Simulation summary

formula	space group	system	measured	theory	remark	result
superlattice of alternating (111) layers of rock-salt MgO and BeO	-	3 and 1 cation planes in turn, stress-free, space group C2/m	-	DD-PBE0 on r2SCAN+rVV10 geometries	not checked against measurements; the rock-salt cell is probably only metastable	theoretical band gap 8.0 eV
tetragonal (P42/nmc) HfO2 with Ti on 6.25% of the cation sites	-	clamped to the polar phase's (111) plane at 0% biaxial strain, in its own lowest orientation, one quasi-random Hf30Ti2O64 cell	-	HSE06 on r2SCAN+rVV10 geometries	not checked against measurements	theoretical band gap (counting any defect levels) 5.2 eV
wurtzite GaN with 25% Sc on the cation sublattice, the Sc atoms occupying only every other basal plane	-	stress-free, Ga36Sc12N48 cell	-	LDA	the same calculation in HSE06 missed its lab check	theoretical band gap (counting any defect levels) 2.5 eV
a 5-layer stack of WSe2 in AbA BcB CaC AcA BaB stacking	-	sites lettered from the bottom, anions in capitals	-	optB86b-vdW	not checked against measurements	theoretical band gap 1.1 eV
4H hexagonal PbZrO3	-	stress-free, space group Cc	-	HSE06 on r2SCAN+rVV10 geometries	not checked against measurements; the 4H hexagonal cell's phonons weren't tested	theoretical band gap 4.5 eV
(213̄0) 180° domain wall in wurtzite AgI	-	an IDB* with a kink every 2½ cells, whose step moves those kinks, at +3% biaxial strain across the polar axis	-	r2SCAN+rVV10	not checked against measurements; small changes of the gap are unreliable	theoretical band gap (of a single domain, on the supercell's k-mesh) 1.8 eV; theoretical band gap (with the walls, on the supercell's k-mesh) 1.8 eV; VBM shift relative to a single domain -0.02 eV; conduction-band edge shift relative to a single domain -0.05 eV
baddeleyite-type TiO2 with 5 Hf for Ti in 8 formula units	-	one quasi-random cell, stress-free, space group P1	-	HSE06 on r2SCAN+rVV10 geometries	not checked against measurements; the baddeleyite-type cell's phonons weren't tested	theoretical band gap 4.2 eV
calcium- and titanium-codoped wurtzite AlN, with 16.7% and 16.7% of cation sites occupied, respectively	-	(0001) film at -2% biaxial strain, one quasi-random Al32Ca8Ti8N48 cell	-	LDA	the same calculation in HSE06 missed its lab check	theoretical band gap (counting any defect levels) 1.3 eV
tetragonal (P42/nmc) HfO2 with La on 6.25% of the cation sites and Nb on 6.25% of the cation sites	-	clamped to the polar phase's (001) plane at -2% biaxial strain, in its own lowest orientation, one quasi-random Hf28La2Nb2O64 cell	-	HSE06 on r2SCAN+rVV10 geometries	not checked against measurements; the tetragonal cell is distorted, and is tetragonal only on average	theoretical band gap (counting any defect levels) 4.9 eV
rutile TiO₂ supercell (16 formula units) containing 1 oxygen vacancy and 2 Y substituting for Ti	-	lowest arrangement found, stress-free, space group P1	-	HSE06 on r2SCAN+rVV10 geometries	not checked against measurements; the rutile cell is partly reconstructed; the rutile cell can't hold a distortion that may lower it	theoretical band gap 3.7 eV
Y-doped SrHfO₃ perovskite with 1 Y on Hf sites and 1 interstitial hydrogen per 8 f.u.	-	lowest arrangement found, stress-free, space group P1	-	GGA-PBEsol	not checked against measurements	theoretical band gap 3.9 eV
vacancy-compensated Mg-doped Pca2₁ HfO₂, Mg on 3.12% of cation sites and vacancies on 1.56% of O sites	-	(001) film at -2% biaxial strain, one quasi-random Hf31MgO63 cell, uniform polarization reversal with the polar and spacer layers swapping roles	-	HSE06 on r2SCAN+rVV10 geometries	-	theoretical band gap (at the transition state) 5.7 eV
antiparallel two-layer stack with ZrSe₂ below, SnSe₂ above and atomic planes ordered AbC AcB from the bottom up	-	sites lettered from the bottom, anions in capitals, strained to a common lattice	-	HSE06 on r2SCAN+rVV10 geometries	not checked against measurements	theoretical band gap 1.1 eV
perovskite SrTiO₃ with 2 substitutional La_Sr and 1 V_Sr in 4 formula units	-	lowest arrangement found, stress-free, space group Amm2	-	HSE06 on r2SCAN+rVV10 geometries	not checked against measurements	theoretical band gap 3.7 eV
wurtzite AlN with B on 8.33% of the cation sites	-	(0001) film at -1% biaxial strain, one quasi-random Al44B4N48 cell, uniform polarization reversal through the layered hexagonal structure	-	HSE06 on r2SCAN+rVV10 geometries	-	theoretical band gap (at the transition state) 5.0 eV
wurtzite-structure GaN with 16.7% of its cation sites occupied by Sc	-	(0001) film at +3% biaxial strain, one quasi-random Ga40Sc8N48 cell	-	r²SCAN	the same calculation in HSE06 missed its lab check	theoretical band gap (counting any defect levels) 2.2 eV
RP-type layered perovskite Sr₃Ti₂O₇	-	(001) film at +2% biaxial strain, space group Cmc21	-	LDA	not checked against measurements; functionals give different space groups	theoretical band gap 2.0 eV
HfPbO₃	R3c	-	HfPbO3 (perovskite, Pbam): band gap 3.4 eV (optical measurement)	HSE06 on r2SCAN+rVV10 geometries	-	theoretical band gap 4.0 eV
wurtzite-structure Al₀.₆₇Sc₀.₃₃N with 8.33% of its cation sites occupied by La	-	stress-free, one quasi-random Al28Sc16La4N48 cell	-	r2SCAN+rVV10	the same calculation in HSE06 missed its lab check	theoretical band gap (counting any defect levels) 3.0 eV
polar o-phase of ZrO₂ (Pca2₁)	-	clamped to the polar phase's (001) plane at -2% biaxial strain, in its own lowest orientation	-	r2SCAN+rVV10	not checked against measurements	theoretical band gap 4.3 eV
Ga/Nb-substituted CaTiO₃ in the perovskite structure (1 Ti-site Ga and 1 Ti-site Nb per 8 f.u.)	-	lowest arrangement found, stress-free, space group P1	-	DD-PBE0 on r2SCAN+rVV10 geometries	not checked against measurements	theoretical band gap 3.9 eV
rutile TiO2 with 2 Ga for Ti and 2 Cl for O in 8 formula units	-	lowest arrangement found, stress-free, space group Cm	-	HSE06 on r2SCAN+rVV10 geometries	not checked against measurements	theoretical band gap 3.9 eV
wurtzite-structure Ga₀.₇₅Sc₀.₂₅N with 16.7% of its cation sites occupied by Lu	-	stress-free, one quasi-random Ga28Sc12Lu8N48 cell	-	GGA-PBEsol	the same calculation in HSE06 missed its lab check	theoretical band gap (counting any defect levels) 2.3 eV
rutile TiO2 with 2 Al for Ti and 2 Cl for O in 8 formula units	-	lowest arrangement found, stress-free, space group Cm	-	DD-PBE0 on r2SCAN+rVV10 geometries	not checked against measurements	theoretical band gap 3.9 eV
La/F co-substituted polar orthorhombic ZrO₂, La at 3.12% of the cation sublattice and F at 1.56% of the anion sublattice	-	stress-free, one quasi-random Zr31LaO63F cell, uniform polarization reversal with the polar and spacer layers swapping roles	-	HSE06 on r2SCAN+rVV10 geometries	-	theoretical band gap (at the transition state) 5.7 eV
wurtzite Al0.75Sc0.25N with Zn on 4.17% of the cation sites and Zr on 4.17% of the cation sites	-	stress-free, one quasi-random Al32Sc12Zr2Zn2N48 cell	-	GGA-PBEsol	the same calculation in HSE06 missed its lab check	theoretical band gap (counting any defect levels) 2.7 eV
rock-salt MgO	-	(111) film at -1% biaxial strain, space group R-3m	-	HSE06 on r2SCAN+rVV10 geometries	not checked against measurements	theoretical band gap 6.8 eV
polar orthorhombic (Pca2_1) Hf₀.₅Zr₀.₅O₂, Sc on 6.25% of cation sites, compensating O vacancies on 1.56% of O sites, uncompensated O vacancies on 3.12% of O sites	-	stress-free, one quasi-random Hf15Zr15Sc2O61 cell, uniform polarization reversal with oxygen crossing the cation planes, through Pbcm	-	HSE06 on r2SCAN+rVV10 geometries	-	theoretical band gap (at the transition state) 1.7 eV
ilmenite-type TbScO3	-	stress-free, space group R-3	-	HSE06 on r2SCAN+rVV10 geometries	not checked against measurements; the ilmenite-type cell's phonons weren't tested; 4f levels left out	theoretical band gap 6.1 eV
vacancy-compensated Sr-doped Pca2₁ Hf₀.₅Zr₀.₅O₂, Sr on 6.25% of cation sites and vacancies on 3.12% of O sites	-	(111) film at 0% biaxial strain, one quasi-random Hf15Zr15Sr2O62 cell	-	r²SCAN	not checked against measurements	theoretical band gap (counting any defect levels) 4.1 eV
Sc- and Nb-codoped o-HfO₂ (Pca2₁), Sc at 12.5% and Nb at 12.5% of the cation sublattice	-	stress-free, one quasi-random Hf24Sc4Nb4O64 cell	-	HSE06 on r2SCAN+rVV10 geometries	not checked against measurements	theoretical band gap (counting any defect levels) 4.5 eV
wurtzite-structure GaN with 4.17% of its cation sites occupied by Nd	-	stress-free, one quasi-random Ga46Nd2N48 cell, lowest unconstrained path found for polarization reversal in 48 formula units	-	HSE06 on r2SCAN+rVV10 geometries	4f levels left out	theoretical band gap (at the transition state) 3.0 eV